r²SCAN run on CaAlO(BO3) (space group Pnma) finished: volume = 10.2 Å³/atom; vs measured: CaAlO(BO3) (Ccc2): volume 12.89 Å³/atom (diffraction)
r2SCAN+rVV10 run on rhombohedral TiP2O6 (space group R-3, #148), gap: G0W0, wavelength: 589, thickness: 500 finished: calculated Kane energy of the transition across the least direct gap = 0.51 eV